First-principles data

We ran DFT (PBE) on Mo2La3N3O4 [Immm, orthorhombic] and found that its D(E) averaged from about 0.4 eV below to about 0.4 eV above EF is 0.267 states/eV per atom.

We ran DFT (r2SCAN) on AgAl intermetallic [Cmmm, orthorhombic] (at 10 GPa) and found that its maximum distance from Ag to its first-shell neighbors is 2.837 Å and its relative volume variation is -8.088 %.

We ran DFT (PBE) on Sr2NbZrO6 [P4/mmm] and found that its volume is 14.0 Å³ per atom.

When SrKCO3F [P-6m2, hexagonal] (on the lattice of KCaCO3F) is calculated with DFT (PBE) (remark: doubtful), the orientationally averaged effective hole mass (harmonic average) is 1.793 m0.

When LaCrGa intermetallic [P21/c, monoclinic] is calculated with DFT (PBE), the unit cell dimension a is 6.113 Å, the lattice constant b is 5.860 Å, the c lattice constant is 8.392 Å and the conventional unit cell angle β is 112.5 deg.

We ran PET-OMat-S (machine-learned potential) on AgInAu2Sn intermetallic [P3m1, trigonal] (+2.4% biaxial strain in the (10-10) plane) and found that its E_strain is 0.354 meV/atom and its average in-plane normal stress (+ tensile, − compressive) is 0.160 GPa.

We ran DFT (PBEsol) on Ag [Fm-3m] and found that its D(E) averaged from about 0.2 eV below to about 0.2 eV above EF is 0.262 states/eV per atom, its avg. Fermi velocity vF is 14.19 10⁵ m/s, its shear modulus (VRH average) is 36.09 GPa, its modulus of elasticity (Hill average) is 98.38 GPa, its Poisson's ratio (Voigt–Reuss–Hill average) is 0.363 and its polycrystalline P-wave velocity is 3.949 km s⁻¹. In experiments on it, the shear modulus is 30 GPa (polycrystal, annealed, commercial purity), the Young's modulus is 82.7 GPa (fcc), the Poisson's ratio is 0.37 (fcc, annealed) and the longitudinal speed of sound is 3.646 km/s (298 K, quasi-isotropic).

We ran PBE+U on Sr3MnVO7 [Amm2] and found that its largest on-site spin moment is 3.610 μ_B.

We ran DFT (PBEsol) on SnGe3Si2N8 [Pm, monoclinic] (remark: doubtful) and found that its formation enthalpy is -0.42 eV per atom.

We ran DFT (r2SCAN) on LiPd [Pm-3m] (on the lattice of MgPd) and found that its D(E) averaged from about 0.2 eV below to about 0.2 eV above EF is 0.268 states/eV per atom and its avg. Fermi velocity vF is 8.968 10⁵ m/s.

When Cs2SiBrI5 [I4mm, tetragonal] is calculated with PET-OMAD-S (machine-learned potential), the elastic modulus C44 is 7.82 GPa, the Poisson's ratio (Voigt–Reuss–Hill average) is 0.257, the polycrystalline P-wave velocity is 1.975 km s⁻¹, the isotropic aggregate VS is 1.129 km s⁻¹ and the elastic Debye temperature θD is 110.2 K.

We ran PBE+D3(BJ) on PtHfSSe3 [P3m1, trigonal] and found that its formation enthalpy is -0.93 eV per atom.

When Cd7ZnSe8 (cadmium zinc selenide) [P3m1, trigonal] is calculated with PBE+D3(BJ) (remark: doubtful: it includes the strain energy of another functional's geometry), the formation enthalpy is -0.58 eV per atom.

We ran TPSS on monoclinic HfO2 [P21/c] and found that its calculated lowest direct bandgap is 4.100 eV. Experimentally, it has a smallest direct gap of 5.61 eV (monoclinic, powder, 300 K, diffuse reflectance).

We ran DFT (PBE) on Mn4Ir7P6 [I4/mmm] and found that its largest on-site spin moment is 3.890 μ_B.

When Mg2ZnO3 (magnesium zinc oxide) [I4/mmm, tetragonal] (+0.75% biaxial strain in the (001) plane) is calculated with DFT (PBEsol), the unit cell dimension a is 3.019 Å, the c lattice constant is 12.60 Å, the ρ is 4.685 g/cm³, the average nearest-neighbour interatomic distance is 2.095 Å, the d_min(Mg–first shell) is 2.084 Å and the maximum distance from Mg to its first-shell neighbors is 2.135 Å.

When Mo2Se3Te [P3m1, trigonal] (+1% uniaxial strain along [11-20]) is calculated with TASK, the calculated lowest direct bandgap is 1.107 eV. In experiments on Mo2Se3Te (alloy, P63/mmc), the optical gap is 1.42 eV (1 layer, photoluminescence peak).

We ran DFT (LDA) on CuBrI [P-4m2, tetragonal] and found that its volume is 26.1 Å³ per atom.

We ran RPBE on TaVSe5 [I4mm] and found that its net magnetization is 0.12 Bohr magnetons per atom.

When Pb2Sn2Se3Te [P4/mmm, tetragonal] is calculated with hybrid DFT (HSE06), the calculated band gap is 0.00 eV.

When copper dioxide [Cmcm, orthorhombic] is calculated with PBE+D3(BJ), the volume is 9.4 Å³ per atom. Experiment gives CuO2 (Fmmm) a volume of 18.93 Å³/atom (diffraction).

When MgCdAl4O8 (magnesium cadmium aluminum oxide) [F-43m, cubic] is calculated with PBE0@PBE, the calculated band gap is 6.03 eV.

When Li3Co2AuO6 (lithium cobalt gold oxide) [C2/m, monoclinic] (on the lattice of Li3Co2CuO6) is calculated with DFT (PBEsol), the D(E) averaged from about 0.4 eV below to about 0.4 eV above EF is 0.386 states/eV per atom, the DOS spin polarization near EF is -21.76 % and the largest on-site spin moment is 0.504 μ_B.

We ran DFT (PBEsol) on rutile germanium oxide [P42/mnm, tetragonal] (+1% biaxial strain in the (001) plane) and found that its E_strain is 1.859 meV/atom and its average in-plane normal stress (+ tensile, − compressive) is 3.459 GPa.

We ran DFT (PBEsol) on wurtzite GaP [P63mc] (+1.5% biaxial strain in the (0001) plane) and found that its calculated lowest direct bandgap is 0.956 eV. In the lab, GaP (P63mc) shows a band gap of 2.19 eV (nanostructure, film, 10 K, photoluminescence excitation).

We ran DFT (r2SCAN) on Ta3WC4 (tantalum tungsten carbide) [C2/m, monoclinic] and found that its D(E) averaged from about 0.2 eV below to about 0.2 eV above EF is 0.295 states/eV per atom.

We ran PET-OMat-S+D3(BJ) (machine-learned potential) on WMoS4 [R3m] (+2% biaxial strain in the (0001) plane) and found that its E_strain is 11.46 meV/atom and its average in-plane normal stress (+ tensile, − compressive) is 5.098 GPa.

We ran PBE+U on FeVO2F4 [P31] and found that its formation enthalpy is -2.46 eV per atom.

When WSiC2 [P3m1] is calculated with MS2, the D(E) averaged from about 0.4 eV below to about 0.4 eV above EF is 0.322 states/eV per atom.

When AlInNAs [R3m, rhombohedral] is calculated with DFT (PBE), the ρ is 5.336 g/cm³, the average nearest-neighbour interatomic distance is 2.158 Å, the unit cell dimension a is 3.082 Å, the c lattice constant is 26.18 Å and the mean distance between the aluminum site and the 3 closest atoms is 1.863 Å.

When MnCdGeO4 [Imma, orthorhombic] is calculated with DFT (PBEsol), the volume is 11.9 Å³ per atom.

When Sn2GeSi [P-4m2, tetragonal] is calculated with PBE+D3, the lowest zone-centre optic mode frequency (negative when imaginary) is 56.59 cm-1.